Simulation summary

Q: What does r2SCAN+rVV10 give for Hf2SnS3Te3 [P3m1]?
A: The lattice parameter a is 3.812 angstrom, the c-axis length is 19.15 angstrom, the crystallographic density D$_{x}$ is 6.580 g/cc and the average nearest-neighbor distance ⟨d$_{NN}$⟩ is 2.717 angstrom.

Task: estimate the r²SCAN result for orthorhombic TiAgCuFr$_{2}$S$_{4}$ [C222, orthorhombic] (+2% uniaxial strain parallel to [010]).
Answer: lattice parameter a 6.059 angstrom, length of lattice vector b 14.52 angstrom, c-axis length 5.689 angstrom, crystallographic density D$_{x}$ 5.266 g/cc, average nearest-neighbor distance ⟨d$_{NN}$⟩ 2.626 angstrom and shortest S nearest-neighbour distance 2.288 angstrom

Q: What does r²SCAN give for trigonal BiSrCsBr$_{6}$ [P312, trigonal]?
A: The lattice parameter a is 7.726 angstrom, the c-axis length is 7.868 angstrom, the crystallographic density D$_{x}$ is 3.711 g/cc, the average nearest-neighbor distance ⟨d$_{NN}$⟩ is 2.985 angstrom, the shortest Sr nearest-neighbour distance is 3.052 angstrom and the largest Sr–ligand distance in the first coordination shell is 3.052 angstrom.

Q: What does r²SCAN give for Nb2V2CN3 [Pm]?
A: The lattice parameter a is 5.217 angstrom, the length of lattice vector b is 3.055 angstrom, the c-axis length is 5.280 angstrom, the crystallographic density D$_{x}$ is 7.160 g/cc, the average nearest-neighbor distance ⟨d$_{NN}$⟩ is 2.082 angstrom and the β (conventional cell) is 109.6 deg.

Task: estimate the r²SCAN result for MgZnTe2 [R3m] (+0.75% biaxial strain in the (0001) plane).
Answer: lattice parameter a 4.469 angstrom, c-axis length 21.79 angstrom, crystallographic density D$_{x}$ 4.558 g/cc, average nearest-neighbor distance ⟨d$_{NN}$⟩ 2.695 angstrom, shortest Zn nearest-neighbour distance 2.655 angstrom and largest Zn–ligand distance in the first coordination shell 2.709 angstrom

Q: What does rVV10 give for CsTaOBrCl3 [P1]?
A: The lattice parameter a is 3.973 angstrom, the length of lattice vector b is 6.559 angstrom, the c-axis length is 8.088 angstrom, the crystallographic density D$_{x}$ is 4.521 g/cc and the average nearest-neighbor distance ⟨d$_{NN}$⟩ is 2.414 angstrom.

Task: estimate the r²SCAN result for cubic AlIrTaLi [F$\bar{4}$3m, cubic].
Answer: lattice parameter a 6.130 angstrom, crystallographic density D$_{x}$ 11.74 g/cc and average nearest-neighbor distance ⟨d$_{NN}$⟩ 2.654 angstrom

Q: What does r²SCAN give for orthorhombic CdPb$_{2}$S$_{3}$ [Immm, orthorhombic] ((001) in-plane biaxial strain of +3%)?
A: The lattice parameter a is 4.177 angstrom, the length of lattice vector b is 6.073 angstrom, the c-axis length is 12.04 angstrom, the crystallographic density D$_{x}$ is 6.774 g/cc, the average nearest-neighbor distance ⟨d$_{NN}$⟩ is 2.821 angstrom and the shortest Cd nearest-neighbour distance is 2.749 angstrom.

Task: estimate the HSE result for monoclinic Hf$_{2}$In$_{2}$O$_{7}$ [C2/m, monoclinic].
Answer: lattice parameter a 6.752 angstrom, length of lattice vector b 9.107 angstrom, c-axis length 5.492 angstrom, crystallographic density D$_{x}$ 6.984 g/cc, average nearest-neighbor distance ⟨d$_{NN}$⟩ 1.988 angstrom and β (conventional cell) 100.3 deg

Q: What does HSE give for chalcopyrite silver thiogallate [I$\bar{4}$2d, tetragonal] ((110) in-plane biaxial strain of -3%)?
A: The lattice parameter a is 5.769 angstrom, the c-axis length is 10.15 angstrom, the crystallographic density D$_{x}$ is 4.761 g/cc, the average nearest-neighbor distance ⟨d$_{NN}$⟩ is 2.332 angstrom, the shortest Ag nearest-neighbour distance is 2.528 angstrom and the largest Ag–ligand distance in the first coordination shell is 2.566 angstrom.
Measurements on unstrained AgGaS2 (I-42d) find a = 5.74, c = 10.27 Å (experiment). Measurements on unstrained AgGaS2 (chalcopyrite, I-42d) find a density of 4.7 g/cm³ (298 K).

Q: What does r²SCAN give for cubic AlZrSr$_{2}$O$_{6}$ [Fm$\bar{3}$m, cubic]?
A: The lattice parameter a is 7.931 angstrom, the crystallographic density D$_{x}$ is 5.185 g/cc and the average nearest-neighbor distance ⟨d$_{NN}$⟩ is 2.094 angstrom.

Q: What does GGA-PBEsol give for orthorhombic GaInSSe [Pmn2$_{1}$, orthorhombic]?
A: The lattice parameter a is 3.881 angstrom, the length of lattice vector b is 4.556 angstrom, the c-axis length is 10.30 angstrom, the crystallographic density D$_{x}$ is 5.388 g/cc, the average nearest-neighbor distance ⟨d$_{NN}$⟩ is 2.423 angstrom and the average distance d$_{avg}$ from Se to the 3 nearest atoms is 2.542 angstrom.